First-principles data

[HSE06] CdSb2O6 (space group #162): computed minimum direct band gap = 3.79 eV, computed band gap with SOC = 3.49 eV; vs expt.: optical gap 3.48 eV (at an unstated temperature, from a diffuse-reflectance Tauc plot, on a powder)